Computed values

Ge1 Li1 Rh1 Ti1 (F-43m, cubic) / LDA / lowest zone-centre optic mode frequency (negative when imaginary): 206.0 cm⁻¹ / one-third of the trace of the high-frequency dielectric tensor: 19.95 / n_avg (long-wavelength limit, mean over directions): 4.466 / birefringence (ne − no): 0.000
Li2MgI4 (Cmmm) / PBEsol+D3(BJ) (remark: doubtful: it includes the strain energy of another functional's geometry) / E_f: -1.51 eV atom⁻¹
Ir1 Mo1 O6 Ru1 (P3m1, trigonal) / LDA / N(E) within ~0.2 eV of EF: 0.364 states/eV per atom / spin polarization near the Fermi level: -24.60 % / largest single-site spin moment (m_max): 1.529 Bohr magnetons
C6H14Fe2N4O4Se2 (P-1, triclinic) / rVV10 / volume per atom: 11.1 A^3/atom
Al4 Ir1 Ni2 Pt1 (I4mm, tetragonal) / PBEsol / calculated VBM–CBM gap: 0.00 eV
Br1 C1 N1 (R3m, rhombohedral) / LDA / E_f: 0.41 eV atom⁻¹ [experimental value: Br1 C1 N1 (Pmmn): formation enthalpy = 33.58 kcal/mol (298 K)]
enargite-type Cu3PSe4, -3% biaxial strain in the (001) plane / r2SCAN / mean in-plane stress σ∥ (positive = tensile): -4.579 GPa
L12 Au3Cu, +1% biaxial strain in the (111) plane / PET-MAD-S 1.6 (machine-learned potential) / volume per atom: 16.4 A^3/atom [experimental value: unstrained Au3Cu (Pm-3m): volume = 17.07 Å³/atom (diffraction)]
Cr2 N5 Nb2 Ta1 (Imm2, orthorhombic), at 5 GPa / HSE06 / volume per atom: 9.8 A^3/atom
Pb3ZnTe4 (P-43m) / vdW-DF-C09 / calculated VBM–CBM gap: 0.00 eV
Ag1 Ga2 P1 Se2 (I-4m2, tetragonal), +0.5% biaxial strain in the (001) plane / HSE06 / out-of-plane strain ε⊥ for the (001) orientation: -0.513 %
CBr2Te4 (Pna21) / rVV10 / volume per atom: 32.6 A^3/atom
NiGe3S4 (Pmmm), on the lattice of SnGe3S4 / PBEsol / total magnetic moment per atom: 0.18 μB per atom
Cd1 Hg1 S4 Zn2 (I-42m, tetragonal), on the lattice of MgHgZn2S4 / DSH / calculated Eg (direct): 2.422 eV
Br1 O6 Rh1 Sr1 (P312, trigonal) / PBEsol / bulk elastic modulus: 100 GPa
Ga2 In3 N6 Na3 (P-6, hexagonal) / SevenNet-l3i5 (machine-learned potential) / C44: 31.74 GPa / polycrystalline Poisson's ratio ν (Hill average): 0.291 / longitudinal wave velocity of the polycrystalline aggregate: 4.584 km/s / transverse elastic wave velocity in the polycrystal: 2.488 km/s / θD from elastic constants: 335.1 K